{"formula": "D022 NbAl3", "sg": "I4/mmm", "case": "(100) surface, 3.8 Å film", "xc": "PBEsol", "surface energy [J/m²]": 2.19}
{"formula": "CoFe4Ge2Ir", "sg": "P-4m2, tetragonal", "case": "point defect Si_Ge, 1 of 8 replaced", "xc": "r2SCAN", "substitution energy E_sub [eV]": -0.87}
{"formula": "Ag7Pd3", "sg": "P-1, triclinic", "xc": "r2SCAN", "lattice parameter along the a axis [Å]": 4.071, "unit-cell parameter b [Å]": 5.699, "cell parameter along the c axis [Å]": 7.535}
{"formula": "Y2RhSi2", "sg": "C2/m", "case": "neutral Rh vacancy, 30-atom cell", "xc": "PBEsol", "electronic DOS in a window of about ±0.4 eV centered on the Fermi energy [states/eV per atom]": 0.659}
{"formula": "Au3La3Sb4", "sg": "I-43d, cubic", "case": "point defect Zn_Au, 1 of 12 replaced", "xc": "HSE06", "computed maximum gap around the Fermi energy [eV]": 0.708, "computed ε(lowest unoccupied) − ε(highest occupied) [eV]": 0.000, "measured": "undoped Au3La3Sb4 (I-43d): band gap = 0.15 eV (polycrystal, optical reflectivity)"}
{"formula": "HfTiSi2O8", "sg": "Immm", "xc": "r2SCAN", "average volume per atom [Å^3/atom]": 9.6}
{"formula": "AcZnAsO", "sg": "P4/nmm", "xc": "r2SCAN", "computed band gap E_g [eV]": 0.69}
{"formula": "GaNi6Zn8", "sg": "R-3, rhombohedral", "xc": "PBEsol", "bulk modulus B_0 [GPa]": 130}
{"formula": "Mn3P", "sg": "Cmcm, orthorhombic", "case": "(001) facet, 5.2 Å thin film", "xc": "r2SCAN", "remark": "not the ground state", "work function [eV]": 3.88}
{"formula": "fluorite-type PtAl2", "sg": "Fm-3m", "case": "Fe substituting for Pt, 1 in 16", "xc": "HSE06", "remark": "doubtful", "net spin magnetisation per cell [Bohr magnetons]": 2.631}
{"formula": "SrAgAl2Si", "sg": "Imm2", "case": "(100) surface, 8.4 Å film", "xc": "r2SCAN", "mean distance to the closest neighbouring atom [Å]": 2.692, "geometric slab thickness excluding atomic radii [Å]": 6.576, "shortest interatomic distance [Å]": 2.500}
{"formula": "OsTe4W2", "sg": "P-1, triclinic", "xc": "PET-OMAD-S (machine-learned potential)", "average volume per atom [Å^3/atom]": 24.9}
{"formula": "AlMnSi", "sg": "Pnma, orthorhombic", "case": "point defect V_Si^{0}, 24-atom simulation cell", "xc": "PBEsol", "computed ε(lowest unoccupied) − ε(highest occupied) [eV]": 0.000}
{"formula": "AgPdZr", "sg": "P4/nmm, tetragonal", "case": "point defect Hf_Zr, 1 of 8 replaced", "xc": "v2-sregTM", "electronic DOS in a window of about ±0.4 eV centered on the Fermi energy [states/eV per atom]": 0.630}
{"formula": "TaMoSe4", "sg": "Pm", "xc": "r2SCAN+D3(BJ)-ATM+SOC", "remark": "doubtful: it includes the strain energy of another functional's geometry", "enthalpy of formation [eV per atom]": -0.83}
{"formula": "NpCuPO", "sg": "P4/nmm", "xc": "PBEsol+U+D3(BJ)", "computed band gap E_g [eV]": 0.00}
{"formula": "Ac2S2Te", "sg": "P-3m1, trigonal", "case": "(11-20) facet, 4.8 Å thin film", "xc": "r2SCAN+D4", "ionization energy [eV]": 4.84}
{"formula": "CrF8Mn2Sr", "sg": "Cmmm, orthorhombic", "case": "(100) facet, 3.5 Å thin film", "xc": "PBEsol", "remark": "not the ground state", "surface energy [J/m²]": 0.42}
{"formula": "LaMg10Pd2", "sg": "P-1, triclinic", "case": "point defect H_i^{0}, 26-atom simulation cell", "xc": "GAM", "electronic DOS in a window of about ±0.4 eV centered on the Fermi energy [states/eV per atom]": 0.584}
{"formula": "Mo3Nb2", "sg": "P4/mmm, tetragonal", "case": "(110) facet, 4.5 Å thin film", "xc": "PBEsol", "surface energy [J/m²]": 2.91}
{"formula": "Nb6Sn6Sr", "sg": "P6/mmm, hexagonal", "case": "point defect V_Nb^{0}, 26-atom cell, chemical potentials of the pure elements", "xc": "MACE-MPA-0 (machine-learned potential)", "energy of formation [eV]": 1.45}
{"formula": "Hf2Ta3Nb2C7", "sg": "I4mm", "xc": "HSE06", "electronic DOS in a window of about ±0.4 eV centered on the Fermi energy [states/eV per atom]": 0.243}
{"formula": "AuPb3", "sg": "I-42m", "case": "Si substituting for Pb (2-fold site), 4.17% Si", "xc": "r2SCAN", "lattice parameter along the a axis [Å]": 12.06, "cell parameter along the c axis [Å]": 5.999, "average bond length at the dopant site (2 nearest neighbors) [Å]": 2.472, "change in average atomic volume [%]": -0.873}
{"formula": "Br2Cl4GeRb2", "sg": "I4/mmm, tetragonal", "case": "point defect V_Cl^{0}, 36-atom simulation cell", "xc": "BLYP+D3", "remark": "doubtful: the moment doesn't fit the electron count, so bands are partly filled on this k-mesh", "net spin magnetisation per cell [Bohr magnetons]": 0.750, "max. atomic spin moment m_s [Bohr magnetons]": 0.193}